First-principles data

Calculations on InGeS3 (C2/m) (at 1.5 GPa) with rev-vdW-DF2 yield a computed band gap of 0.58 eV.
With HSE06, we obtain for Pb4CdS3Se2 (I4/mmm) (+2.4% uniaxial strain along [001]) a computed band gap of 0.84 eV.
Calculations on NaLiTa2O6 (R3) (R3 order with 46% unlike pairs) with HISS yield a computed band gap of 7.12 eV.
With r²SCAN, we obtain for Zr2MnS4 (Fd-3m) (spins ferromagnetic) a computed band gap of 0.00 eV.
Calculations on cadmium metaborate (CdB2O4) (I4/m) with r2SCAN0 yield a computed band gap of 5.33 eV.
Calculations on UCuP2 (I4/mmm) (+4.5% biaxial strain in the (001) plane, other dimensions held) with PBEsol yield a computed band gap of 0.00 eV.
Calculations on CsRb3Cd4O2Te4 (P1) with HSE06 yield a computed band gap of 2.32 eV.
Calculations on V4Se7S (P3m1) (no spin) with HSE06+D3(BJ) yield a computed band gap of 0.00 eV.
Experimentally, unstrained GaSe (P63/mmc) has a band gap of 2.0 eV. With r2SCAN+D3(BJ), we obtain for 2H β-gallium selenide (-2% uniaxial strain along [11-20]) a computed band gap of 1.49 eV.
Calculations on Sc4SSeTe4 (Cm) with GW (G₀W₀@r2SCAN) yield a computed band gap of 1.61 eV.
Calculations on thiophosphoryl fluoride (PSF3) (Pmn21) (at 2 GPa) with rev-vdW-DF2 yield a computed band gap of 4.09 eV.
With HSE06, we obtain for Al5P2AsSb2 (Imm2) a computed band gap of 1.51 eV.
With revM06, we obtain for Na3Sr3Sb2Bi (P-62m) a computed band gap of 2.59 eV.
Experimentally, SrTaNO2 (perovskite, I4/mcm) has a band gap of 2.2 eV. With r²SCAN, we obtain for SrTaNO2 (P4mm) a computed band gap of 1.75 eV.
In the lab, unstrained Ba2YNbO6 (Fm-3m) shows a band gap of 3.8 eV (powder, diffuse reflectance). With GW (G₀W₀@PBE), we obtain for double perovskite BYNO (+1% uniaxial strain along [111]) a computed band gap of 4.44 eV.
Calculations on CdZn6Se7 (R3m) (+0.75% biaxial strain in the (0001) plane) with HSE06 yield a computed band gap of 1.91 eV.
With r²SCAN, we obtain for Mg2SnSiN4 (I-4) (-2% uniaxial strain along [001]) a computed band gap of 2.64 eV.
Calculations on TaIr (Cmcm) with r2SCAN+rVV10 yield a computed band gap of 0.00 eV.
With BLYP, we obtain for V8Ru3Pd (P4/mmm) a computed band gap of 0.00 eV.
Calculations on SrZnOTe (P63mc) with PBEsol yield a computed band gap of 1.89 eV.
With HSE03, we obtain for UCu2P2O10 (C2/m) (+1% biaxial strain in the (010) plane) a computed band gap of 3.54 eV.
Calculations on MgZnHg2Te4 (I-42m) with HSE06 yield a computed band gap of 1.14 eV.
With HSE06, we obtain for PtAuNiGa (P4/nmm) a computed band gap of 0.00 eV.
Calculations on RuCu2Pt2Pd4 (Imm2) with PBEsol yield a computed band gap of 0.00 eV.